Computed values

| crystal | symmetry | system | theory | remark | volume [Å³/atom] | measured |
|---|---|---|---|---|---|---|
| cubic intermetallic Ta6PdPt | Pm-3 | -0.8% uniaxial strain parallel to [111] | SevenNet-0 (machine-learned potential) | - | 18 | - |
| rhombohedral intermetallic Ti7Cr6 | R-3m | - | DFT (PBEsol) | - | 14 | - |
| triclinic C10H8Cl2F2N2Pt | P-1 | P = 0.5 GPa | PET-MAD-S 1.6+D3(BJ) (machine-learned potential) | - | 11 | C10H8Cl2F2N2Pt (P-1) at ambient pressure: volume 11.95 Å³/atom (150 K, diffraction) |
| orthorhombic intermetallic V3Ga3Al2 | Pmmm | - | hybrid DFT (HSE06) | - | 14 | - |
| hexagonal intermetallic LaTiZr6 | P-6m2 | - | MACE-MPA-0 (machine-learned potential) | - | 24 | - |
| ScSbY2O6 | R3 | - | DFT (r2SCAN) | - | 14 | - |
| tetragonal iron iodide (FeI4) | I-42m | - | HSE06+D3(BJ) | doubtful: it relaxed to a cell whose proportions differ from the given one's by over 8% | 36 | - |
| Pb2Zn5S7 | R3m | - | hybrid DFT (HSE06) | - | 23 | - |
| tetragonal cesium scandium bismuth sulfide (Cs2Sc2Bi2S) | I4/mmm | - | rVV10 | - | 35 | - |
| orthorhombic osmium chloride (OsCl4) | Cmmm | ε_biax = +1% in the (001) plane | rev-vdW-DF2 | - | 24 | - |
| orthorhombic Ga3PdPt2LaCa2 | Amm2 | - | hybrid DFT (HSE06) | - | 21 | - |
| Hf3Pd2Al3 | P-62m | -3% uniaxial strain along [1-100] | r2SCAN-L | - | 18 | - |
| tetragonal U2PN2 | I4/mmm | - | DFT-LDA | doubtful | 14 | - |
| tetragonal intermetallic HfZr2Ag | P4/mmm | ε_biax = -1% in the (110) plane | DFT (PBEsol) | - | 20 | - |
| hexagonal intermetallic VPb2 | P6_222 | - | HSE12 | not the ground state | 26 | - |
| orthorhombic Al2In2NAs3 | Pmm2 | - | GFN1-xTB (tight binding) | doubtful: it relaxed to a cell whose proportions differ from the given one's by over 8% | 20 | - |